MS0 gives YAgS2 (space group Pmm2) a volume of 21.3 Å³/atom.
r²SCAN+rVV10 predicts that Ge<sub>4</sub>F<sub>4</sub>IBr<sub>3</sub> (space group Cm, #8) has a volume of 22.7 Å³/atom.
r²SCAN+D3(BJ) predicts that YHgO<sub>6</sub>I (space group P312, #149) has a volume of 13.6 Å³/atom.
r²SCAN+D3(BJ) gives zirconium monotelluride (space group P4/nmm, #129) (+2.4% biaxial strain in the (001) plane) a volume of 25.7 Å³/atom. In experiments on unstrained ZrTe (P-6m2), the volume is 23.63 Å³/atom (diffraction).
OFR2 gives ordered Sn<sub>0.3</sub>Si<sub>0.7</sub> (space group Imm2, #44) a volume of 23.7 Å³/atom.
GGA-PBEsol gives cesium hexabromoniobate(V) (space group R-3m, #166) a volume of 36.8 Å³/atom.
CHGNet 0.3.0 (machine-learned potential) gives LaYRu<sub>2</sub>Co<sub>2</sub>B<sub>4</sub> (space group C222, #21) (+0.75% uniaxial strain along [100]) a volume of 13.6 Å³/atom.
WC gives ZnHg4SSeTe3 (space group Cm) a volume of 30.2 Å³/atom.